Simulation summary

NbSi$_4$TaTi$_2$ (Pmmm, #47), at 2.5 gigapascals by vdW-DF-cx => electronic DOS in a window of about ±0.2 eV centered on the Fermi energy 0.533 states/eV per atom
TiPt2S6 (P-3m1) by r2SCAN+rVV10 => electronic DOS in a window of about ±0.2 eV centered on the Fermi energy 0.145 states/eV per atom
B$_2$CrW (Amm2, #38), keeping the NbWB$_2$ lattice by LDA => electronic DOS in a window of about ±0.2 eV centered on the Fermi energy 0.736 states/eV per atom, average v$_F$ 3.430 10⁵ m/s
MoN$_2$Ti (P-6m2, #187), +1% [0001] uniaxial strain by LDA => electronic DOS in a window of about ±0.2 eV centered on the Fermi energy 0.448 states/eV per atom
Cu3Pb (P-6m2) by PBEsol => electronic DOS in a window of about ±0.2 eV centered on the Fermi energy 0.405 states/eV per atom
ZrHfGe2Si2 (C2) by r2SCAN => electronic DOS in a window of about ±0.2 eV centered on the Fermi energy 0.288 states/eV per atom
Al$_2$Si$_2$Sr (P-3m1, #164), at 3 gigapascals by r2SCAN => electronic DOS in a window of about ±0.2 eV centered on the Fermi energy 0.095 states/eV per atom, melting temperature T$_m$ 1316 K; vs experimental value: Al2Si2Sr (P-3m1) at ambient pressure: melting point 1293 K (thermal analysis)
CHfNW (P4/mmm, #123) by optB88-vdW => electronic DOS in a window of about ±0.2 eV centered on the Fermi energy 0.521 states/eV per atom, average v$_F$ 6.195 10⁵ m/s
W2Co (Fmmm), on the lattice of Fe2Co by PBEsol (remark: doubtful) => electronic DOS in a window of about ±0.2 eV centered on the Fermi energy 0.700 states/eV per atom
Ge$_2$SiSn (P6$_3$mc, #186) by PBEsol => electronic DOS in a window of about ±0.2 eV centered on the Fermi energy 0.045 states/eV per atom
N$_5$Nb$_3$V$_2$ (I4/mmm, #139), (001) in-plane biaxial strain of -1.5%, no out-of-plane cell relaxation by PBEsol => electronic DOS in a window of about ±0.2 eV centered on the Fermi energy 0.662 states/eV per atom, degree of spin polarisation around E$_F$ 16.24 %, largest single-site spin moment (m$_{max}$) 0.651 μB, E$_{strained}$ − E$_{unstrained}$ 11.85 meV per atom, average in-plane stress (σ$_{xx}$ + σ$_{yy}$)/2 (tensile > 0) -13.09 GPa
AuCu3-type Tl$_3$Y (Pm-3m, #221) by WC (remark: doubtful) => electronic DOS in a window of about ±0.2 eV centered on the Fermi energy 0.456 states/eV per atom
InGa3NSb3 (R3m) by PBE => electronic DOS in a window of about ±0.2 eV centered on the Fermi energy 0.425 states/eV per atom
LuRu3C (Pm-3m), +2.4% biaxial strain in the (110) plane, other dimensions held by PBEsol => electronic DOS in a window of about ±0.2 eV centered on the Fermi energy 0.804 states/eV per atom, E$_{strained}$ − E$_{unstrained}$ 26.76 meV per atom, average in-plane stress (σ$_{xx}$ + σ$_{yy}$)/2 (tensile > 0) 12.51 GPa
NiPd (Pm-3m, #221) by PBEsol => electronic DOS in a window of about ±0.2 eV centered on the Fermi energy 1.497 states/eV per atom, average v$_F$ 2.690 10⁵ m/s, largest single-site spin moment (m$_{max}$) 0.825 μB, energy relative to the C2/m phase 49.68 meV per atom
As$_2$MnNb (P-3m1, #164), under biaxial strain of +1% in the (0001) plane by PBE (remark: doubtful: it relaxed to a cell whose proportions differ from the given one's by over 8%) => electronic DOS in a window of about ±0.2 eV centered on the Fermi energy 0.547 states/eV per atom, average v$_F$ 3.436 10⁵ m/s, degree of spin polarisation around E$_F$ -33.79 %, largest single-site spin moment (m$_{max}$) 3.612 μB, E$_{strained}$ − E$_{unstrained}$ 1.159 meV per atom, average in-plane stress (σ$_{xx}$ + σ$_{yy}$)/2 (tensile > 0) 1.247 GPa
TaTiC2 (R-3m), -2.4% uniaxial strain along [1-100] by PBE => electronic DOS in a window of about ±0.2 eV centered on the Fermi energy 0.301 states/eV per atom, average v$_F$ 6.639 10⁵ m/s, E$_{strained}$ − E$_{unstrained}$ 9.814 meV per atom, σ$_{uniaxial}$ (tensile > 0) -12.38 GPa
β-RuTa by revPBE => electronic DOS in a window of about ±0.2 eV centered on the Fermi energy 1.581 states/eV per atom, average v$_F$ 2.962 10⁵ m/s
AuGe$_2$Ir (Pmn2$_1$, #31) by SCAN => electronic DOS in a window of about ±0.2 eV centered on the Fermi energy 0.305 states/eV per atom
AlB$_3$N$_3$P (P3m1, #156), at 0.5 gigapascals by r2SCAN => electronic DOS in a window of about ±0.2 eV centered on the Fermi energy 0.087 states/eV per atom
Al$_2$CuNi (P4/mmm, #123), under biaxial strain of +3.6% in the (001) plane by PBEsol => electronic DOS in a window of about ±0.2 eV centered on the Fermi energy 0.258 states/eV per atom, average v$_F$ 8.907 10⁵ m/s, E$_{strained}$ − E$_{unstrained}$ 12.81 meV per atom
rock-salt VN (Fm-3m) by PBE => electronic DOS in a window of about ±0.2 eV centered on the Fermi energy 0.844 states/eV per atom, average v$_F$ 4.310 10⁵ m/s, G$_{VRH}$ 158.1 GPa, Young's modulus E in the Hill approximation 405.9 GPa, elastic stiffness coefficient c$_{11}$ 610.0 GPa, elastic stiffness coefficient c$_{12}$ 165.2 GPa; vs experimental value: shear modulus 159 GPa (isotropic average), Young's modulus 357 GPa (NaCl type); VN (Fm-3m): C12 135 GPa (film, line-focus acoustic microscopy); VN (cubic, Fm-3m): C11 530 GPa (epitaxial single-crystal film on MgO(001), 1.2 um thick, SAW velocity directional variation)
AgFe (P4/mmm, #123), keeping the FePt lattice by PBEsol => electronic DOS in a window of about ±0.2 eV centered on the Fermi energy 0.894 states/eV per atom, average v$_F$ 3.695 10⁵ m/s, degree of spin polarisation around E$_F$ -70.10 %, largest single-site spin moment (m$_{max}$) 2.820 μB
AuCoMoRu (F-43m, #216), at 2 gigapascals by SCAN (remark: doubtful) => electronic DOS in a window of about ±0.2 eV centered on the Fermi energy 0.897 states/eV per atom, average v$_F$ 2.971 10⁵ m/s, degree of spin polarisation around E$_F$ -10.82 %, largest single-site spin moment (m$_{max}$) 1.920 μB
CoPd (R-3m) by PBEsol => electronic DOS in a window of about ±0.2 eV centered on the Fermi energy 1.167 states/eV per atom, average v$_F$ 3.382 10⁵ m/s, degree of spin polarisation around E$_F$ -75.19 %, largest single-site spin moment (m$_{max}$) 2.020 μB; vs experimental value: Co0.5Pd0.5 (alloy, Fm-3m): ordered moment 1.97 μB (for Co, magnetic diffuse neutron scattering)
AlB3Sb4 (P-6m2) by PBE+D3(BJ) (remark: doubtful) => electronic DOS in a window of about ±0.2 eV centered on the Fermi energy 0.086 states/eV per atom
CuSn$_2$Zn$_3$ (Pmm2, #25), under biaxial strain of +0.5% in the (100) plane by PBEsol => electronic DOS in a window of about ±0.2 eV centered on the Fermi energy 0.316 states/eV per atom, average in-plane stress (σ$_{xx}$ + σ$_{yy}$)/2 (tensile > 0) 0.650 GPa
C$_4$GeSi$_5$ (I-4m2, #119), +1% [001] uniaxial strain by PBEsol (remark: doubtful: the k-mesh, or the interpolation on it, may be too coarse) => electronic DOS in a window of about ±0.2 eV centered on the Fermi energy 0.134 states/eV per atom
Cu$_2$ScZr (Pm, #6) by PBEsol => electronic DOS in a window of about ±0.2 eV centered on the Fermi energy 0.785 states/eV per atom, average v$_F$ 2.028 10⁵ m/s
Ge$_3$Si$_3$Sn$_2$ (Cm, #8), +1% axial strain along [100] at fixed cross-section by PBE => electronic DOS in a window of about ±0.2 eV centered on the Fermi energy 0.041 states/eV per atom, E$_{strained}$ − E$_{unstrained}$ 0.921 meV per atom, σ$_{uniaxial}$ (tensile > 0) 1.255 GPa
In$_4$NP$_2$Sb (R3m, #160) by LDA => electronic DOS in a window of about ±0.2 eV centered on the Fermi energy 0.108 states/eV per atom
cubic ReO3 (Pm-3m), +2% uniaxial strain along [001], other dimensions held by PBEsol (remark: doubtful) => electronic DOS in a window of about ±0.2 eV centered on the Fermi energy 0.228 states/eV per atom